Simulation summary

Crystal	Space group	System	Functional	Result	measured
PdSCl	C2/m, no. 12	-	HSE06	calculated lowest direct bandgap 2.13 eV	-
Rb2FeCrF6	I4/mmm	-	r²SCAN+U	calculated lowest direct bandgap 2.41 eV	-
Fe2OCl4	Cmc21, no. 36	-	r²SCAN+U+rVV10	calculated lowest direct bandgap 2.43 eV	-
RbCdGeAs2	P-1	-	HSE06	calculated lowest direct bandgap 1.41 eV	-
Li3AuO3	C2/m	-	HSE06	calculated lowest direct bandgap 3.18 eV; D_calc 5.80 g/cm³; ΔE vs. competing phases 123 meV atom⁻¹	Li3AuO3 (P42/mnm): density 5.93 g/cm³ (powder, from unit cell)
SnP4F2	Pm, no. 6	-	HSE06	calculated lowest direct bandgap 1.31 eV	-
lithium metagermanate	Cmc21, no. 36	-	HSE06	calculated lowest direct bandgap 5.72 eV	optical gap 6.0 eV
MgH2	P63/mmc	-	HSE06	calculated lowest direct bandgap 4.46 eV	-
Ba2AgTeO6	I4/mmm	-	r2SCAN	calculated lowest direct bandgap 0.48 eV	-
CoRuF6	P312, no. 149	-	PBE	calculated lowest direct bandgap 0.17 eV	-
Na2CoRuO4	P2/m, no. 10	-	r²SCAN+U	calculated lowest direct bandgap 0.60 eV	-
KVWBr6	P3, no. 143	-	r²SCAN+U	calculated lowest direct bandgap 3.23 eV	-
KCuHgS2	I-4m2, no. 119	-	HSE06	calculated lowest direct bandgap 1.52 eV	-
BiAs3Te6	R-3m, no. 166	-	HSE06	calculated lowest direct bandgap 0.58 eV	-
Hg3Se2Br2	I213	-	HSE06	calculated lowest direct bandgap 2.63 eV	Hg3Se2Br2 (C2/m): band gap 2.22 eV (direct)
gamma-tellurium dioxide	-	-	HSE06	calculated lowest direct bandgap 4.47 eV	TeO2 (alpha-TeO2 (paratellurite), P41212): smallest direct gap 3.79 eV (powder, diffuse reflectance spectroscopy)
CsCl-type barium telluride	-	-	HSEsol	calculated lowest direct bandgap 1.60 eV; D_calc 6.05 g/cm³; ΔE vs. competing phases 141 meV atom⁻¹	BaTe (phase not stated): density 5.13 g/cm³ (cubic)
zinc sulphide	I-43d, no. 220	-	HSE06	calculated lowest direct bandgap 2.98 eV	ZnS (zincblende, F-43m): band gap 3.54 eV (300 K, direct)
NaMn2SbTe	I41md, no. 109	-	HSE06	calculated lowest direct bandgap 1.94 eV; D_calc 4.41 g/cm³	-
lithium selenide	Pnma, no. 62	-	HSE06	calculated lowest direct bandgap 4.09 eV	-
potassium tetrafluoromanganate(III)	P21/c, no. 14	-	PBE	calculated lowest direct bandgap 1.70 eV	-
barium fluoride	P31m, no. 157	-	PBE	calculated lowest direct bandgap 6.26 eV	BaF2 (Fm-3m): smallest direct gap 11.0 eV (far-UV reflectance)
AuVS2	P63/mmc	no spin	r2SCAN	calculated lowest direct bandgap 0.64 eV	-
LuAgF4	P21/m, no. 11	-	HSE06	calculated lowest direct bandgap 4.42 eV; D_calc 7.61 g/cm³; ΔE vs. competing phases 21 meV atom⁻¹	-
Hg5Al2Cl8	P-1, no. 2	-	r²SCAN+D4	calculated lowest direct bandgap 1.41 eV	-
lanthanum oxytelluride	I4/mmm, no. 139	-	HSE06	calculated lowest direct bandgap 3.06 eV; D_calc 6.52 g/cm³; ΔE vs. competing phases -205 meV atom⁻¹	-
β-cadmium(II) hydroxide	-	-	r²SCAN+D4	calculated lowest direct bandgap 2.67 eV	-
zinc fluoroborate	P-3, no. 147	-	HSE06	calculated lowest direct bandgap 9.30 eV	-
ordered AgTe0.5S1.5	P-1, no. 2	-	HSE06	calculated lowest direct bandgap 1.74 eV	-
NaB2F7	C2, no. 5	-	PBE	calculated lowest direct bandgap 8.08 eV	-
VTcF6	R-3, no. 148	-	r²SCANh	calculated lowest direct bandgap 1.31 eV; D_calc 4.05 g/cm³	-
orpiment (arsenic(III) sulfide)	-	-	HSE06	calculated lowest direct bandgap 2.94 eV	As2S3 (phase not stated): smallest direct gap 2.9 eV (single crystal, 10 K, strong direct-transition edge, optical absorption)